{"compound": "BaZnTe2O7", "space_group": "Ama2", "system": "biaxially strained by -1% in the (001) plane", "method": "HSE", "calculated bandgap [eV]": 3.8}
{"compound": "MgYIr2Ga2", "space_group": "P-3m1", "system": "biaxially strained by +1% in the (0001) plane", "method": "r²SCAN", "calculated bandgap [eV]": 0.0}
{"compound": "PtNi2Si4", "space_group": "R-3m", "system": "under 3 GPa pressure", "method": "HSE", "calculated bandgap [eV]": 0.0}
{"compound": "Al3P2Sb", "space_group": "I-4m2", "system": "biaxially strained by +1% in the (001) plane", "method": "HSEsol", "calculated bandgap [eV]": 1.6}
{"compound": "MgSiPAs", "space_group": "I212121", "method": "DD-r²SCANH", "calculated bandgap [eV]": 2.1}
{"compound": "Nb5Fe", "space_group": "Cmmm", "system": "lattice fixed to that of V5Fe", "method": "HISS", "calculated bandgap [eV]": 0.0}
{"compound": "barium fluoride (BaF2)", "space_group": "P-62m", "method": "LAK", "calculated bandgap [eV]": 7.0, "expt.": "BaF2 (cubic fluorite, Fm-3m): band gap 11.0 eV"}
{"compound": "Fe2As2O7", "space_group": "C2/m", "method": "HSE12s", "remark": "doubtful: it relaxed to a cell whose proportions differ from the given one's by over 8%", "calculated bandgap [eV]": 2.9}
{"compound": "Pb2MgSSe2", "space_group": "Imm2", "method": "DFT-LDA", "calculated bandgap [eV]": 0.4}
{"compound": "lithium peroxide (LiO)", "space_group": "P42/mnm", "system": "+1.6% [100] uniaxial strain, lateral dimensions fixed", "method": "DD-RSH-CAM", "calculated bandgap [eV]": 9.0, "expt.": "unstrained LiO (P63/mmc): optical gap 3.0 eV (powder, 295 K, UV/Vis diffuse reflectance)"}
{"compound": "YTaGa", "space_group": "P4/nmm", "method": "HSE", "calculated bandgap [eV]": 0.0}
{"compound": "LiTiRhSn", "space_group": "F-43m", "method": "PBEsol+DMFT", "calculated bandgap [eV]": 0.9}